First-principles data

PET-OMat-S (machine-learned potential) gives Mn6SnGe in P4/mmm (remark: not the ground state) a ΔHf of 0.00 eV/atom. PBE predicts that LiIr6P4 in P-6m2, #187 has a volume of 14.2 Å3/atom. WC gives MoCo2 in P6_3/mmc, #194 (lattice parameters set to TaCo2 values) a D(E) averaged from about 0.4 eV below to about 0.4 eV above EF of 1.573 states/eV per atom, a spin polarization near the Fermi level of -9.24 % and a largest atomic spin magnetic moment of 1.119 Bohr magnetons. r²SCAN gives SnHgSeTe in Pmm2, #25 (+3% [010] uniaxial strain) a volume of 29.4 Å3/atom. PBE gives rhombohedral Sb in R-3m (-2% biaxial strain in the (0001) plane) (remark: without LO-TO splitting) a highest Γ-point phonon frequency of 146 1/cm. Measurements on unstrained Sb (A7 (Sb-I), R-3m) find a highest zone-centre phonon of 149.8 cm⁻¹ (300 K, Raman spectroscopy). PBE+D3(BJ) gives MgSiN2 in R-3m (remark: doubtful: it includes the strain energy of another functional's geometry) a ΔHf of -1.05 eV/atom. PBE0 predicts that BST50 in Pm, #6 (under biaxial strain of +2.4% in the (001) plane) has a theoretical Eg of 4.02 eV. Experiment gives Ba0.5Sr0.5TiO3 (alloy, Pm-3m) an optical gap of 3.05 eV (film, spin-coated at 5500 rpm on Si, annealed at 850 C, Tauc plot from reflectance). PET-OMat-S (machine-learned potential) gives Ga5AlSb6 in Pm a lowest optical phonon frequency at Γ (imaginary shown as negative) of 43.51 1/cm. PBEsol predicts that NbW3Si4 in Pmm2, #25 (lattice parameters set to ZrW3Si4 values) has a mean nearest-neighbor separation of 2.570 Å and a Nb-site bond length averaged over the 12 nearest neighbours of 2.841 Å. TPSS gives anatase titanium dioxide (+2.4% uniaxial deformation along [001], cell otherwise fixed) a theoretical direct band gap of 2.534 eV. In the lab, unstrained TiO2 (anatase, I41/amd) shows a smallest direct gap of 3.98 eV (experiment quoted from earlier work). PBEsol predicts that a two-dimensional (2D) nanosheet of chromium tribromide (strained +1% along both in-plane axes) has a largest atomic spin magnetic moment of 2.857 Bohr magnetons. PET-OMat-S (machine-learned potential) predicts that Co3PdB2 in Fmm2, #42 has a ΔHf of -0.11 eV/atom. PET-OMat-S (machine-learned potential) gives ordered Ga0.75Al0.25Sb in R3m, #160 a ΔHf of -0.14 eV/atom. rev-vdW-DF2 gives ordered Hf0.5Zr0.5S2 in P3m1, #156 a theoretical direct band gap of 1.522 eV. vdW-DF gives MoNbAl6 in C2/m (at 8 GPa) a theoretical Eg of 0.00 eV. PBEsol gives Li4BN2Cl in P4/mmm, #123 a static dielectric constant of 5.2.